Simulation summary

With HSEsol, we obtain for TaSn3SSe7 (space group P3m1, no. 156) a density of states within about 0.4 eV of the Fermi level of 0.165 states/eV per atom.
Calculations on Mg2AgGaSe4 (space group I-42m, no. 121) with SOGGA yield a hole mass (harmonic mean over directions) of 0.403 m_e, a shear modulus (Hill average) of 15.51 GPa, a Young's modulus (Hill average) of 42.48 GPa, an elastic constant C11 of 68.33 GPa, an elastic constant C12 of 50.05 GPa and an elastic constant C13 of 47.59 GPa.
With PBEsol+D3(BJ), we obtain for ordered Ba0.5Sr0.5SnO2 (space group Pmm2, no. 25) (remark: doubtful: it includes the strain energy of another functional's geometry) a formation energy of -2.03 eV/atom.
Calculations on a Ga atom occupying an Au lattice site (Ga_Au) (next to 12 Au) in RhAu7 (space group Fm-3m, no. 225) (1 in 28) with DFT (r2SCAN) yield a substitution energy of -0.37 eV.
With hybrid DFT (HSE06), we obtain for a Cu atom occupying a Ni lattice site (Cu_Ni) (14-fold site) in ScNi5Al4 (space group P4/mmm, no. 123) (1 in 20) a density of states within about 0.4 eV of the Fermi level of 0.345 states/eV per atom.
Calculations on a FeNiZn2(110) slab (space group P4/mmm, no. 123) (7.4 Å film) with HSE12s yield a magnetic moment of 0.90 μB/atom.
With OFR2, we obtain for a neutral La monovacancy (V_La) (next to 1 Ge and 5 Se) in La5GeSe4 (space group I4/m, no. 87) (30-atom cell) a density of states within about 0.4 eV of the Fermi level of 0.430 states/eV per atom.
Calculations on Ni3Sn-type UPt3 with SevenNet-0 (machine-learned potential) yield a volume of 18.1 Å³/atom. As measured, UPt3 (P63/mmc) has a volume of 17.62 Å³/atom (diffraction).